Crystal, Symmetry, System, Theory, Remark, Result, measured
ordered Ta0.25Nb0.75O2, "Cmmm, no. 65", -, GGA-PBEsol, -, formation energy per atom -2.62 eV per atom, -
TiNbCo4, "Pmma, no. 51", -, r2SCAN meta-GGA, doubtful, density of electronic states g(E) within roughly 0.4 eV on either side of the Fermi level 1.092 states/eV per atom; spin polarization near the Fermi level -9.34 %; largest atomic spin magnetic moment 1.561 Bohr magnetons, -
CoNiGeSi, "Pm, no. 6", -, DFT-LDA, -, shortest Ni nearest-neighbour distance 2.236 angstrom; distance from Ni to its farthest first-shell neighbor 2.774 angstrom, -
CoTlCrO4, "Imma, no. 74", -, PBE+U, -, cell parameter a 6.195 angstrom; lattice parameter b 6.237 angstrom; lattice parameter c 9.005 angstrom, -
ordered AlP0.5As0.5, "R3m, no. 160", "uniaxial ε_[11-20] = +1.5%, ε⊥ = 0", SevenNet-l3i5+D3(BJ) (machine-learned potential), without LO-TO splitting, highest phonon wavenumber at q = 0 (without LO–TO splitting) 413 cm-1, -
RuSi, "P63/mmc, no. 194", wurtzite input cell, DFT-LDA, -, volume 16.4 Å³/atom, -
Pb2BiVO6, "P4/mmm, no. 123", -, PET-OMat-S (machine-learned potential), not the ground state, volume 14.7 Å³/atom, Pb2BiVO6 (Pc): volume 16.36 Å³/atom (diffraction)
Ni3S2, "R32, no. 155", (0001) plane strained biaxially by -3%, rev-vdW-DF2, -, density of electronic states g(E) within roughly 0.2 eV on either side of the Fermi level 0.404 states/eV per atom; energy relative to the unstrained structure 23.98 meV atom⁻¹; avg. in-plane stress (+ = tension) -9.903 GPa, -